Simulation summary

crystal, symmetry, case, experiment, theory, remark, result
sulvanite-type Cu3TaS4, -, -, -, rev-vdW-DF2, -, directionally averaged hole effective mass (harmonic mean) 0.786 m_0
RhPt, P4/mmm, -, -, LDA, doubtful: it includes the strain energy of another functional's geometry, ΔH_mix from the Fm-3m end members Pt and Rh -13.24 meV/atom
hexagonal In2GaAlO6, No. 187, -, -, PBE0@PBE, -, theoretical widest DOS gap near the Fermi level EF 3.896 eV; theoretical energy gap between occupied and unoccupied states 3.896 eV
thortveitite-type In2Ge2O7, C2/m, -, "a = 6.647, b = 8.773, c = 4.918 Å (300 K, X-ray diffraction, on the paper's own axes)", PBE, -, a-axis lattice constant 6.741 Å; lattice parameter b 8.991 Å; length of lattice vector c 5.027 Å; conventional unit cell angle β 102.4 degrees
KCuS2, Cmcm, "(100) surface, 8.1 Å film", -, PBEsol+D3(BJ), -, E_vac − E_CBM 4.37 eV
rhombohedral GaS, No. 166, -, "GaS (3-layer polytype, R-3m): band gap = 2.55 eV (film, room-temperature photoluminescence)", LDA, -, theoretical VBM–CBM gap 1.37 eV
tetragonal CuO, No. 131, "(101) surface plane, d_slab = 5.0 Å", -, vdW-DF-cx, -, average DOS within approximately ±0.2 eV of the Fermi level 0.651 states/eV per atom
hexagonal WMoSe4, No. 187, "vanadium incorporated on the W sublattice, 1/4 substitution", -, PBE, doubtful: it includes the strain energy of another functional's geometry, substitution energy -0.30 eV
tetragonal NaC, No. 142, "(110) surface plane, d_slab = 4.8 Å", -, LAK, -, E_vac − E_CBM 0.80 eV
NiFe, -, "slab cut parallel to the (110) plane, slab thickness ca. 9 Å, Miller indices {100} in the underlying cubic lattice, Ru substitution at the outermost Fe positions", -, PBEsol, -, spin polarisation near the Fermi level -0.34 %; maximum local spin moment 2.605 μB
rhombohedral Pb5S3Te2, No. 166, "(11-20) surface plane, d_slab = 4.3 Å", -, PBEsol, -, theoretical Eg^dir 1.556 eV
orthorhombic In3PAsSb, No. 44, "(100) surface plane, d_slab = 4.3 Å", -, HSE06, -, theoretical Eg^dir 1.767 eV
SnHfGeSiO8, Imm2, -, -, PBEsol, -, theoretical VBM–CBM gap 1.96 eV
rhombohedral In3GaN4, No. 160, "neutral Li at an interstitial site (Li_{i}), 32-atom simulation cell", -, PBEsol, -, max. displacement of host atoms 0.111 Å
In5AlN6, P3m1, "neutral In vacancy (site 1 of 5), 36-atom cell, from the pure elements", -, PBEsol, -, E_form 6.59 eV
monoclinic SnGeSb4Te8, No. 10, "2D form, 1-layer-thick film", -, optB86b-vdW, -, ionization potential (IP) 4.90 eV